Crystal  Space group  System  Method  Remark  Atomic volume [A^3/atom]  measured
B2PSb  R3m, #160  +1.5% uniaxial strain along [0001]  r2SCAN+D4  -  14.9  -
HfZr2C3  I4/mmm, #139  -  SevenNet-l3i5 (machine-learned potential)  -  13.0  -
B3 zinc oxide  -  +2.4% uniaxial strain along [110]  DFT-r2SCAN  -  11.9  unstrained ZnO (P63mc): volume 11.90 Å³/atom (293 K, diffraction)
delafossite AgInO2  R-3m  at 4 GPa  PET-OMat-S+D3(BJ) (machine-learned potential)  -  14.5  AgInO2 (R-3m) at ambient pressure: volume 14.63 Å³/atom (diffraction)
antifluorite Li2Se  Fm-3m  -0.8% uniaxial strain along [001]  DFT-PBEsol  -  17.4  unstrained Li2Se (Fm-3m): volume 18.05 Å³/atom (diffraction)
AuCu3-type ScIn3  Pm-3m, #221  -  CHGNet 0.3.0 (machine-learned potential)  -  23.9  volume 22.18 Å³/atom (diffraction)
TaGa3  I4/mmm, #139  -1.2% biaxial strain in the (001) plane  DFT-PBEsol  -  15.1  unstrained TaGa3 (I4/mmm): volume 16.05 Å³/atom (diffraction)
RuRhAgAl  F-43m, #216  -  MACE-MPA-0 (machine-learned potential)  -  14.9  -
MgCdS2  P-4m2, #115  +1% biaxial strain in the (001) plane  PBEsol+D3  -  23.1  -
LaNi2P2  I4/mmm  -  PET-OMat-S (machine-learned potential)  -  15.6  volume 15.47 Å³/atom (diffraction)
zinc-blende ZnSe  F-43m  +2% biaxial strain in the (111) plane  PET-OMat-S (machine-learned potential)  -  24.3  unstrained ZnSe (F-43m): volume 22.76 Å³/atom (diffraction)
BaMg2Si2  I4/mmm, #139  -  DFT (LDA)  -  22.6  volume 23.98 Å³/atom (diffraction)
GaBP2  P-4m2, #115  -0.5% biaxial strain in the (001) plane  PET-MAD-S 1.6 (machine-learned potential)  -  15.5  -
BaAlGeH  P3m1, #156  -  DFT-PBE  -  21.8  volume 21.32 Å³/atom (300 K, diffraction)
HfTi3H8  I4/mmm, #139  -  DFT (LDA)  -  7.2  -
2H-tin disulfide  -  -  r2SCAN+D3(BJ)  -  22.9  -
WC-type molybdenum phosphide  -  at 8 GPa  DFT (LDA)  -  13.5  MoP (P-6m2) at ambient pressure: volume 14.35 Å³/atom (diffraction)
CaZn2Sb2  P-3m1, #164  at 1.5 GPa  DFT-r2SCAN  -  24.8  CaZn2Sb2 (P-3m1) at ambient pressure: volume 25.50 Å³/atom (diffraction)
VCd3  I4/mmm, #139  -  PET-OMat-S (machine-learned potential)  doubtful: it relaxed to a cell whose proportions differ from the given one's by over 8%  20.3  -
cubic titanium carbide  -  at 3 GPa  DFT-r2SCAN  -  10.0  TiC (Fm-3m) at ambient pressure: volume 10.13 Å³/atom (diffraction)
D022 vanadium trialuminide  -  +3% uniaxial strain along [110]  DFT-r2SCAN  -  14.8  -
HgTe  F-43m  at 8 GPa  DFT-PBEsol  -  30.4  HgTe (F-43m) at ambient pressure: volume 33.70 Å³/atom (diffraction)
D03 tricopper antimonide  -  -  DFT-PBEsol  -  14.4  -
KMgP  P4/nmm, #129  -  DFT-PBEsol  -  24.5  -